## LiScAuSn (F$\bar{4}$3m, cubic)
PET-OMat-S (machine-learned potential) results
minimum optical phonon frequency ω$_{min}$ at the Γ point (imaginary modes negative): 105.1 cm^-1

## Cd$_4$Zn$_2$S$_3$Se$_3$ (P3m1, trigonal)
PET-OMat-S (machine-learned potential) results
volume per atom: 26 Å^3/atom

## MgZn3O4 (P3m1), +3% biaxial strain in the (0001) plane, other dimensions held
HSE06@PBE results
theoretical E$_g$ (direct): 2.672 eV
expt.: Mg0.25Zn0.75O (alloy, wurtzite, P63mc): band gap 3.8 eV (film, 300 K, optical absorption)

## SrAg4AsSb (R3m)
GGA-PBEsol results
volume per atom: 21 Å^3/atom

## ordered CoGe$_{0.25}$Si$_{0.75}$ (P2$_1$, monoclinic), +1% uniaxial strain along [001]
GFN1-xTB (tight binding) results
volume per atom: 12 Å^3/atom

## HfSn$_2$SiO$_8$ (Pmmm, orthorhombic), -2% biaxial strain in the (001) plane
SevenNet-0 (machine-learned potential) results
strain-induced change in total energy: 17.12 meV atom⁻¹
average in-plane stress (σ$_{xx}$ + σ$_{yy}$)/2 (tensile > 0): -12.48 GPa

## Ge3SiO8 (C2/m), +0.75% shear strain between [100] and [010]
PET-OMat-S (machine-learned potential) results
strain-induced change in total energy: 0.245 meV atom⁻¹
shear stress σ$_s$: 1.122 GPa

## PtNi$_3$Cu$_2$Al$_4$ (P3m1, trigonal), +0.5% biaxial strain in the (10-10) plane
PW91 results
average DOS within approximately ±0.2 eV of the Fermi level: 0.526 states/eV per atom
strain-induced change in total energy: 0.550 meV atom⁻¹
average in-plane stress (σ$_{xx}$ + σ$_{yy}$)/2 (tensile > 0): 1.120 GPa

## ordered Sn$_{0.5}$Si$_{0.5}$O$_2$ (Cmmm, orthorhombic), +1% uniaxial strain along [100], other dimensions held
rigid-ion Morse (force field) results
strain-induced change in total energy: 1.452 meV atom⁻¹
uniaxial stress (+ tensile, − compressive): 4.564 GPa

## RbAgO (I4/mmm)
PBE+D3(BJ) results
remark: doubtful
hole effective mass (harmonic mean over directions): 3.828 m₀

## violarite (FeNi$_2$S$_4$) (Fd$\bar{3}$m, cubic)
GGA-PBEsol results
volume per atom: 14 Å^3/atom
expt.: volume 15.14 Å³/atom (diffraction)

## Ge$_2$CO$_2$ (I$\bar{4}$m2, tetragonal)
LDA+U results
volume per atom: 11 Å^3/atom

## La$_2$TiVO$_6$ (P4/mmm, tetragonal)
GGA-PBEsol results
average DOS within approximately ±0.2 eV of the Fermi level: 0.460 states/eV per atom
spin polarization P close to the Fermi level: 22.56 %
highest spin moment of any atom: 1.267 μ_B

## rock-salt AgCl (Fm-3m), +2.4% biaxial strain in the (111) plane
GGA-PBE results
effective mass of electrons: 0.27 m₀
expt.: unstrained AgCl (Fm-3m): electron mass 0.43 m_e

## LaCoCu (Pnma)
GGA-PBE results
highest spin moment of any atom: 0.000 μ_B

## Ba2HgSnH8 (P4mm)
r2SCAN+rVV10 results
remark: doubtful: it includes the strain energy of another functional's geometry
heat of formation: -0.1 eV atom⁻¹